Calculated properties

| Crystal | Symmetry | System | Method | Remark | Result | experimental value |
|---|---|---|---|---|---|---|
| HgCd2S2Se | P3m1 | (11-20) surface, 4.2 Å film | HSEsol | - | CBM depth below vacuum 3.69 eV | - |
| rhombohedral Hf1 N4 Ti3 | R-3m, No. 166 | - | PBEsol | - | DOS within ~0.4 eV of E_F 0.379 states/eV per atom | - |
| cuprite (cuprous oxide) | - | (1 1 1) slab, 9.7 Å slab | LDA | - | valence band maximum below the vacuum level 5.20 eV | ionisation energy = 5.62 eV (cuprite, simple cubic, (111) face, 300 K, photoemission with 6 eV laser light) |
| B31 manganese phosphide(1 0 0) | - | 10.4 Å slab | PBE | - | workfunction 4.84 eV | - |
| rhombohedral Al1 Ga1 Sb2 | R3m, No. 160 | - | PBE+D3(BJ) | doubtful: it includes the strain energy of another functional's geometry | E_form -0.09 eV/atom | - |
| trigonal Ga2 S1 Se1 | P3m1, No. 156 | atomically thin sheet, 3L | PBE+D3(BJ) | doubtful | valence band maximum below the vacuum level 5.90 eV | - |
| rhombohedral Al1 Ga1 Hg1 O4 | R3m, No. 160 | - | PBEsol | - | elastic constant C33 272.0 GPa; elastic constant C44 31.23 GPa | - |
| CoCuAl2 | P4/mmm | (110) surface, 10.1 Å film | PET-OMat-S (machine-learned potential) | - | γ_surf 1.54 J/m² | - |
| monoclinic Be1 S2 Sn1 | Cm, No. 8 | atomically thin sheet, 4L | PBE+D3(BJ) | doubtful | CBM depth below vacuum 4.72 eV | - |
| La3Si3Sb | P-6m2 | neutral C interstitial, 28-atom cell | LDA | - | DOS within ~0.4 eV of E_F 0.524 states/eV per atom | - |
| Fe3C2 | I4/mmm | (110) surface, 4.0 Å film | PBE | - | workfunction 4.86 eV | - |
| hexagonal boron arsenide | P63/mmc, No. 194 | atomically thin sheet, number of layers: 1 | HSE06 | - | computed E_g^dir 1.186 eV | bulk BAs (zinc blende, F-43m): smallest direct gap = 4.12 eV (300 K, spectroscopic ellipsometry) |
| monoclinic Ge1 N4 Si2(0 1 0) | P21/m, No. 11 | 4.4 Å slab | revPBE | - | CBM depth below vacuum 4.86 eV | - |
| tetragonal Fe1 Mn1 Ni3 Pd3 | P-4m2, No. 115 | neutral V_Ni defect (next to 4 Fe, 4 Ni and 4 Pd), pure-element reservoirs, 32-atom supercell | PBEsol | - | energy of formation 1.74 eV | - |
| cubic Al4 Cd1 O8 Zn1 | F-43m, No. 216 | neutral V_O defect (next to 3 Al and 1 Cd), pure-element reservoirs, 28-atom supercell | PBE | - | energy of formation 4.21 eV | - |
| TiSiGe | P2/c | (001) surface, 9.0 Å film | PBEsol | - | DOS within ~0.2 eV of E_F 0.571 states/eV per atom | - |
| rhombohedral Al1 Ga1 Lu2 O6 | R3, No. 146 | - | PBEsol | - | average high-frequency dielectric constant 4.106 | - |
| RuPb2 | P42/mnm | (100) surface, 16.8 Å film | PBEsol | doubtful | DOS within ~0.2 eV of E_F 0.427 states/eV per atom | - |
| FeB-type manganese monoboride(0 0 1) | Pnma, No. 62 | 4.1 Å slab | PBE | doubtful | magnetic moment per atom 0.49 μB per atom | - |
| RuNbO4 | Cmmm | - | optB88-vdW | - | magnetic moment per atom 0.00 μB per atom | - |
| rhombohedral C1 Si3 | R3m, No. 160 | - | PBEsol | - | lattice constant a 3.309 Å; c-axis length 17.98 Å; density 2.812 g cm⁻³; mean nearest-neighbor separation 2.013 Å; separation of the closest pair of atoms 1.906 Å | - |
| tetragonal BaTiO3 | P4mm | - | PBEsol | - | atomic volume 12.8 Å³/atom | volume = 12.86 Å³/atom (diffraction) |
| face-centered cubic palladium | - | - | PBE+SOC | - | DOS within ~0.2 eV of E_F 2.046 states/eV per atom; ⟨v_F⟩ 2.896 10⁵ m/s | - |
| monoclinic Br1 Cl2 Na3 | C2/m, No. 12 | - | PBEsol | - | maximum phonon frequency at Γ (simulation cell) 215.4 cm^-1 | - |